TPSS run on Zr3Ag (#223) finished: formation energy = -0.03 eV/atom
rVV10 run on HfZr2S2Se2Te2 (#8) finished: volume = 27.4 Å³/atom
PET-OMAD-S (machine-learned potential) run on MgO (#225), -2% uniaxial deformation along [001] finished: volume = 9.3 Å³/atom [observed: unstrained MgO (Fm-3m): volume 9.28 Å³/atom (77 K, diffraction)]
LDA run on Cs2PbCl2At2 (#139), +1% uniaxial deformation along [110] finished: energy relative to the unstrained cell = 0.337 meV/atom, uniaxial stress, positive in tension = 0.257 GPa
OFR2 run on MgTaIr2 (#123) finished: density of states within about 0.2 eV of the Fermi level = 0.554 states/eV per atom, mean Fermi velocity = 5.827 10⁵ m/s
PET-OMat-S (machine-learned potential) run on TiTa3Si2 (#42) finished: volume = 16.0 Å³/atom
HSE06 run on SrAg2S2 (P-3m1) finished: electron effective mass = 0.21 m_e
r²SCAN+rVV10 run on PbSiTe3 (#162) finished: formation energy = -0.20 eV/atom
r²SCAN run on YBS3 (C2/m), +1.5% biaxial strain in the (001) plane finished: volume = 18.5 Å³/atom
r²SCAN run on CoIr7 (#225) finished: magnetic moment = 0.43 μB/atom
PET-OMat-S (machine-learned potential) run on ScGaAl2N4 (#25) finished: formation energy = -1.21 eV/atom
r²SCAN run on BaCa5Sr2Ta4O18 (#174) finished: formation energy = -3.29 eV/atom
LDA run on Fe3InAl2 (P4/mmm) (remark: doubtful: it relaxed to a cell whose proportions differ from the given one's by over 8%) finished: density of states within about 0.2 eV of the Fermi level = 1.172 states/eV per atom, spin polarisation near the Fermi level = -63.74 %, largest spin moment on one atom = 0.734 μB
GGA-PBEsol run on Mg2VO4 (#12) finished: magnetic moment = 0.14 μB/atom
PET-OMAD-S (machine-learned potential) run on NbInPb (#63) finished: lowest optical phonon at the zone centre (negative if imaginary) = 56.91 cm⁻¹
LDA run on GeBi2Te4 (#166), in the SnBi2Te4 lattice finished: lowest optical phonon at the zone centre (negative if imaginary) = 16.36 cm⁻¹
r²SCAN+D3(BJ) run on V3S2 (#139) finished: lowest optical phonon at the zone centre (negative if imaginary) = 83.92 cm⁻¹
r²SCAN run on PtPdCd (#12) finished: mean distance from the Cd site to its 12 nearest neighbours = 2.861 Å
HSE06 run on Rb2ZrCl2Br4 (C2/m) finished: computed band gap = 4.05 eV
WC+SOC run on La2YO3 (#164) finished: density of states within about 0.2 eV of the Fermi level = 0.480 states/eV per atom
GGA-PBEsol run on TiAlC2 (#187) finished: density of states within about 0.2 eV of the Fermi level = 0.596 states/eV per atom, mean Fermi velocity = 3.529 10⁵ m/s, shear modulus (Hill average) = 60.20 GPa, Young's modulus (Hill average) = 162.6 GPa, Drude plasma energy (mean over directions) = 4.708 eV, Drude plasma energy (in the basal plane) = 3.585 eV
HSE06 run on SnGe (#53), +1% uniaxial deformation along [010] (remark: doubtful: the k-mesh, or the interpolation on it, may be too coarse) finished: density of states within about 0.2 eV of the Fermi level = 0.032 states/eV per atom
GAM run on chalcopyrite-type NaPN2 (remark: without LO-TO splitting) finished: highest zone-center phonon = 1108 cm-1
rMS-RPBEl run on Fe5As (#65) (remark: doubtful: it includes the strain energy of another functional's geometry) finished: formation energy = -0.03 eV/atom